SrPd<sub>2</sub>Sn (C2/m) by PBEsol -> mean atomic volume 23 Å^3/atom
MgLi<sub>2</sub>SnTe<sub>4</sub> (I-4), at 1 GPa by r2SCAN -> mean atomic volume 32 Å^3/atom
Ba2BiTaO6 (R-3) by r2SCAN+D3(BJ)-ATM -> mean atomic volume 16 Å^3/atom
Zr<sub>3</sub>TiO (Pm-3m) by PBEsol -> mean atomic volume 17 Å^3/atom
Hf<sub>2</sub>Zr<sub>4</sub>B<sub>3</sub>C (C2) by HSE12s -> mean atomic volume 17 Å^3/atom
Al2Tl2SSe3 (P3m1), -3% biaxial strain in the (0001) plane by PBEsol -> mean atomic volume 21 Å^3/atom
CdHfN2 (R-3m), -1.6% biaxial strain in the (0001) plane by r2SCAN+SOC -> mean atomic volume 12 Å^3/atom
Zr<sub>3</sub>Ir<sub>2</sub>PdAl<sub>3</sub> (P-62m) by HSE06 -> mean atomic volume 17 Å^3/atom
HfScAu<sub>8</sub>Zn<sub>2</sub> (P-1), at 4.5 GPa by HSE12s -> mean atomic volume 17 Å^3/atom
SrZrAg<sub>2</sub> (P4/mmm) by vdW-DF2 -> mean atomic volume 26 Å^3/atom
Ba<sub>3</sub>Sc<sub>4</sub>O<sub>9</sub> (R-3) by rigid-ion Morse (force field) -> mean atomic volume 15 Å^3/atom
Sn<sub>3</sub>Ge<sub>3</sub>S<sub>3</sub>TeSe<sub>2</sub> (Cm) by PBEsol -> mean atomic volume 24 Å^3/atom
Cu<sub>2</sub>Al (Cmmm) by vdW-DF-C09 -> mean atomic volume 12 Å^3/atom
InGa<sub>6</sub>Sb<sub>7</sub> (R3m) by PBEsol -> mean atomic volume 29 Å^3/atom
CsKHgTe (F-43m) by AM05 -> mean atomic volume 39 Å^3/atom
YZn<sub>2</sub>Al<sub>2</sub> (I4/mmm) by PET-OMat-S (machine-learned potential) -> mean atomic volume 19 Å^3/atom
F (P21/c) by optB88-vdW -> mean atomic volume 13 Å^3/atom
AlV<sub>3</sub>O<sub>6</sub> (R3) by SOGGA (remark: not the ground state) -> mean atomic volume 9 Å^3/atom
Hf4AuZnN2 (P-6m2) by HISS+SOC -> mean atomic volume 16 Å^3/atom
hexagonal LiO (P63/mmc), -1.5% uniaxial strain along [11-20] by PET-OMAD-S+D3(BJ) (machine-learned potential) -> mean atomic volume 8 Å^3/atom; vs experiment: unstrained LiO (P63/mmc): volume = 8.47 Å³/atom (diffraction)
MgMnAu<sub>3</sub>Sn (R3m) by SevenNet-0 (machine-learned potential) (remark: not the ground state) -> mean atomic volume 20 Å^3/atom
PtS2 (P63mc) by r2SCAN+D3(BJ) -> mean atomic volume 19 Å^3/atom; vs experiment: PtS2 (P-3m1): volume = 18.26 Å³/atom (diffraction)
Al<sub>3</sub>PAsSb (P3m1) by PBEsol -> mean atomic volume 24 Å^3/atom
CaMgZn<sub>2</sub>Al (I-4m2) by r2SCAN+D4 -> mean atomic volume 20 Å^3/atom
NbV2C2 (R-3m) by PET-MAD-S 1.6 (machine-learned potential) -> mean atomic volume 11 Å^3/atom
Zr<sub>3</sub>NbSi<sub>4</sub> (Pm) by PBEsol -> mean atomic volume 17 Å^3/atom
ordered PtAl<sub>0.5</sub>Ga<sub>0.5</sub>Ge (P-4m2) by PBEsol -> mean atomic volume 17 Å^3/atom
In6GaAs3Sb4 (Cm) by SOGGA -> mean atomic volume 30 Å^3/atom
Sc4SnSiO4 (Cmmm) by MACE-MPA-0 (machine-learned potential) -> mean atomic volume 17 Å^3/atom
B2 TiRu by PET-OMAD-S (machine-learned potential) -> mean atomic volume 14 Å^3/atom; vs experiment: volume = 14.42 Å³/atom (diffraction)
Ti2SnSe6 (P-3m1) by rVV10 -> mean atomic volume 24 Å^3/atom
Be2Sn2PAs3 (C2) by PBEsol -> mean atomic volume 21 Å^3/atom